First-principles data

- B1 C2 Ga2 [I4/mmm]: PET-OMAD-S (machine-learned potential) lowest zone-centre optic mode frequency (negative when imaginary) 102.9 1/cm
- IrO2 [P42/mnm]: r2SCAN mean atomic volume 10.6 Å3/atom [measured: volume 10.68 Å³/atom (diffraction)]
- cubic BaZrO3 [Pm-3m], -2.4% uniaxial strain along [110], other dimensions held: r2SCAN average electron effective mass 0.49 m_0
- CdCl<sub>2</sub> (cadmium(II) chloride) [R-3m]: PBE+D3(BJ) (remark: doubtful) hole effective mass (harmonic mean over directions) 1.353 m_0
- N8 Si3 Zr3 [P-6]: HSE06@PBE calculated minimum direct energy gap 3.295 eV
- Fe1 Rb1 Te2 [C2/c], -0.75% equibiaxial strain in (100): r2SCAN net magnetization 0.00 Bohr magnetons per atom
- Ni2CuSn [Ama2], -2.4% biaxial strain in the (001) plane: PET-MAD-S 1.6 (machine-learned potential) mean atomic volume 12.7 Å3/atom [measured: unstrained Ni2CuSn (Fm-3m): volume 13.05 Å³/atom (diffraction)]
- Sn<sub>3</sub>N<sub>4</sub> (tin(IV) nitride) [I-43d]: WC calculated E<sub>gap</sub> 0.29 eV [measured: Sn3N4 (γ, spinel, Fd-3m): band gap 1.55 eV]
- B2 Ba1 Mn1 O6 [R-3c]: PBE+U unit-cell parameter a 4.913 Å, unit-cell parameter c 34.92 Å
- ordered Si<sub>0.5</sub>Ge<sub>2.5</sub>P<sub>4</sub> [Pm]: SevenNet-0 (machine-learned potential) mean atomic volume 23.2 Å3/atom
- Ni2 Re1 Sn1 [Fm-3m]: PBEsol ρ<sub>calc</sub> 12.87 g/cm³, mean NN distance 2.606 Å, unit-cell parameter a 6.017 Å, average nearest-neighbor distance at the 8-coordinate Re site 2.606 Å
- Au7 Gd2 Mg9 Sr2 [P-4m2]: PBE+U unit-cell parameter a 4.516 Å, unit-cell parameter c 23.27 Å
- ordered Hf<sub>0.4</sub>Zr<sub>0.6</sub>N [C2/m]: PET-OMat-S (machine-learned potential) heat of formation -1.82 eV atom⁻¹
- ordered Si<sub>0.5</sub>Ge<sub>0.5</sub> [P6<sub>3</sub>/mmc]: GFN1-xTB (tight binding) D(E) averaged from about 0.2 eV below to about 0.2 eV above E<sub>F</sub> 0.468 states/eV per atom, average Fermi velocity 6.437 10⁵ m/s, structural energy difference relative to the I-4m2 form -55.82 meV per atom
- SnBr<sub>2</sub> (stannous bromide), two-dimensional (2D) nanosheet: r2SCAN EA 4.06 eV
- VMoTe4, sheet: r2SCAN D(E) averaged from about 0.2 eV below to about 0.2 eV above E<sub>F</sub> 0.431 states/eV per atom
- FeCo [R-3m]: PBE D(E) averaged from about 0.2 eV below to about 0.2 eV above E<sub>F</sub> 1.091 states/eV per atom, average Fermi velocity 2.834 10⁵ m/s, spin polarization near E<sub>F</sub> -66.37 %, maximum local spin moment 2.557 Bohr magnetons [measured: FeCo (Pm-3m): ordered moment 2.9 μB (for Fe, ordered alloy, neutron diffraction and magnetometer)]
- Co1 Fe2 Pt1 [Amm2]: LDA D(E) averaged from about 0.4 eV below to about 0.4 eV above E<sub>F</sub> 1.136 states/eV per atom, spin polarization near E<sub>F</sub> -37.68 %, maximum local spin moment 2.653 Bohr magnetons
- In2Ga2PSb3 [R3m]: PBEsol mean atomic volume 29.2 Å3/atom
- Al5 Cu3 Ni2 [P4/mmm], [001]–[100] shear strain: +3%: EAM (force field) shear stress τ 1.599 GPa
- ordered Sn<sub>0.75</sub>Ge<sub>0.25</sub>O [C2/m], +1.5% [001] uniaxial strain: rev-vdW-DF2 unit-cell parameter a 5.388 Å, b-axis lattice constant 5.376 Å, unit-cell parameter c 19.23 Å, ρ<sub>calc</sub> 5.876 g/cm³, mean NN distance 2.137 Å, distance from germanium to the closest atom in its first coordination shell 1.978 Å
- In2GaAl3N6 [Cm]: PBEsol (remark: doubtful: it includes the strain energy of another functional's geometry) heat of formation -0.80 eV atom⁻¹
- monoclinic Cr<sub>3</sub>Se<sub>4</sub>, -2% [010] uniaxial strain: MACE-MPA-0 (machine-learned potential) mean atomic volume 20.0 Å3/atom
- BiMnO<sub>3</sub> (bismuth manganite) [R3m], -2% equibiaxial strain in (11-20): PET-OMat-S (machine-learned potential) strain-induced change in total energy 5.648 meV per atom, average in-plane stress (σ<sub>xx</sub> + σ<sub>yy</sub>)/2 (tensile > 0) -3.466 GPa